When Ge3Si2C (P3m1) (-3% uniaxial strain along [0001]) is calculated with PET-OMAD-S (machine-learned potential), the cell volume per atom is 17.7 Å³ per atom.
We ran WC on H8N2ClF (F-43m) (under an applied pressure of 7.5 GPa) and found that its cell volume per atom is 6.5 Å³ per atom.
We ran DFT-PBEsol on In6PBi2Sb3 (Cm) and found that its cell volume per atom is 34.0 Å³ per atom.
We ran optPBE-vdW on As2S2Te (R3m) and found that its cell volume per atom is 24.0 Å³ per atom.
We ran MACE-MPA-0 (machine-learned potential) on Ni2AgIn2 (P3m1) and found that its cell volume per atom is 17.7 Å³ per atom.
We ran MACE-MPA-0+D3(BJ) (machine-learned potential) on LaAsO4 (lanthanum arsenate) (I4_1/amd) (under biaxial strain of -2% in the (001) plane) and found that its cell volume per atom is 14.7 Å³ per atom.
When C5H4N2O2 (P2_1/m) is calculated with PET-OMAD-S+D3(BJ) (machine-learned potential), the cell volume per atom is 9.4 Å³ per atom. As measured, C5H4N2O2 (P21/m) has a volume of 10.17 Å³/atom (293 K, diffraction).
When AlGaZr6 (P-6m2) is calculated with MACE-MPA-0 (machine-learned potential), the cell volume per atom is 20.8 Å³ per atom.
We ran DFT (r2SCAN) on Zn2TlKP2 (P-3m1) and found that its cell volume per atom is 23.9 Å³ per atom.
When CuLiN (Pmn2_1) is calculated with DFT-PBEsol, the cell volume per atom is 10.4 Å³ per atom.
We ran rev-vdW-DF2 on ThNI (P4/nmm) and found that its cell volume per atom is 25.9 Å³ per atom.
We ran PET-OMAD-S (machine-learned potential) on K3AsS4 (potassium thioarsenate) (I-42m) and found that its cell volume per atom is 34.6 Å³ per atom.